Simulation summary

MACE-MPA-0 (machine-learned potential) predicts that Fe3Co2Pt (space group P4/mmm) has a formation enthalpy of -0.1 eV per atom.
r²SCAN gives Sr2ZrNbO6 (space group P4/mmm) (remark: doubtful: it includes the strain energy of another functional's geometry) a formation enthalpy of -3.3 eV per atom.
GGA-PBEsol predicts that AlBP2 (space group P1) (P1 configuration) has a formation enthalpy of -0.2 eV per atom.
GGA-PBEsol predicts that BaSi (space group Cmcm) has a formation enthalpy of -0.5 eV per atom. In the lab, BaSi (Cmcm) shows a formation enthalpy of -100 kJ/mol (give or take 0.03, by Knudsen effusion).
revPBE gives ZrRuNiSi2 (space group I-4m2) (remark: doubtful: it includes the strain energy of another functional's geometry) a formation enthalpy of -0.8 eV per atom.
LDA predicts that InSc3O6 (space group R3) (remark: doubtful: it includes the strain energy of another functional's geometry) has a formation enthalpy of -3.5 eV per atom.
PW91 gives Sn4S7Se (space group R3m) (remark: doubtful: it includes the strain energy of another functional's geometry) a formation enthalpy of -0.4 eV per atom.
MACE-MPA-0 (machine-learned potential) predicts that Sr2AlNbO6 (space group P4/mmm) has a formation enthalpy of -3.1 eV per atom.
GGA-PBE gives Al4PAsSb2 (space group P1) a formation enthalpy of -0.3 eV per atom.
MACE-MPA-0 (machine-learned potential) predicts that LuCoGa5 (space group P4/mmm) has a formation enthalpy of -0.5 eV per atom.
rev-vdW-DF2 predicts that Cd2Si2S3Te3 (space group C2/m) has a formation enthalpy of -0.2 eV per atom.
r²SCAN predicts that TaPtAl2 (space group I4/mmm) (remark: doubtful: it includes the strain energy of another functional's geometry) has a formation enthalpy of -0.3 eV per atom.